Simulation summary

At the PET-OMat-S (machine-learned potential) level, barium iron tantalate in #123 (remark: not the ground state; without LO-TO splitting) shows a highest phonon wavenumber at q = 0 (without LO–TO splitting) of 689 cm^-1.

At the WC level, a sheet of GeSb2Se2Te2 (uniaxial ε = +2.25% along the shortest lattice translation) shows a calculated minimum direct band gap of 0.704 eV.

According to MACE-MPA-0 (machine-learned potential), YSc2InN4 in I-4m2 (-1% uniaxial strain along [001]) has a volume of 12.6 Å3/atom.

At the GFN1-xTB (tight binding) level, In3P2As in #44 (+4.5% strain along the [100] axis, no transverse cell relaxation) shows an elastic strain energy of 15.56 meV atom⁻¹ and a uniaxial tensile stress (negative in compression) of 3.991 GPa.

At the r2SCAN meta-GGA level, BeGeCTe in #24 (uniaxial strain ∥ [100]: -1.6%) shows a volume of 16.8 Å3/atom.

At the PET-OMat-S (machine-learned potential) level, NbMnP2 in #164 shows a Hill-averaged shear modulus G_H of 90.21 GPa, a modulus of elasticity (Hill average) of 222.9 GPa, a C11 of 183.1 GPa, a C12 of 67.78 GPa, a C13 of 137.9 GPa and a C33 of 349.4 GPa.

At the DFT (PBEsol) level, SnAlTi2 in #194 shows a mass density of 5.580 g/cm3, a ⟨d_NN⟩ of 2.853 Å, an a of 3.014 Å, a length of lattice vector c of 18.26 Å and a mean distance between the aluminum site and the 6 closest atoms of 2.835 Å.

According to MACE-MPA-0+D3(BJ) (machine-learned potential), Bi2FeAlO6 in R3 (+4.5% shear strain between [1-100] and [0001]) has an elastic strain energy of 3.678 meV atom⁻¹ and a shearing stress (τ) of 2.141 GPa.

At the DFT (PBE) level, Cd2Pt in #225 shows a volume of 22.3 Å3/atom.

At the DFT-LDA level, Na2O in Fm-3m (+2.4% uniaxial strain along [111]) shows a static k value of 6.8. Experiment gives unstrained Na2O (Fm-3m) a static permittivity of 15 (at 450 MHz).

At the MACE-MPA-0 (machine-learned potential) level, Ga3AlP3As in Cm (-1.5% uniaxial strain along [010]) shows a volume of 21.4 Å3/atom.

According to MACE-MPA-0 (machine-learned potential), mercuric sulfide in #186 (relaxed from P63mc polymorph 2) has a volume of 27.1 Å3/atom. In the lab, HgS (F-43m) shows a volume of 25.05 Å³/atom (diffraction).

At the HSE06@PBE level, GeHf5N8 in #82 shows a calculated band-gap energy of 2.98 eV.

According to CHGNet 0.3.0 (machine-learned potential), Ni2ScSi2 in #139 has a volume of 13.9 Å3/atom.

According to DFT (PBE), Fe2BaS3 in #63 (uniaxial strain ∥ [100]: -1.5%) (remark: doubtful) has a volume of 20.1 Å3/atom. In experiments on unstrained Fe2BaS3 (Cmcm), the volume is 21.70 Å³/atom (diffraction).

According to DFT (PBE), C15 V2Ta in #227 (+1.5% strain along the [001] axis, no transverse cell relaxation) has a ⟨d_NN⟩ of 2.672 Å, a shortest Ta–neighbor distance in the first coordination shell of 2.965 Å and a longest Ta–X distance (X = first-shell neighbor) of 3.108 Å.